Simulation summary

AgCuIn2Se4 (I-4); HSE06; calculated Eg: 0.82 eV; vs expt.: AgCuIn2Se4 (alloy, I-42d): band gap = 1.09 eV (film, 300 K, optical transmission)
Cu4Hg8Ga3IrS16 (#82); HSE06; calculated Eg: 0.26 eV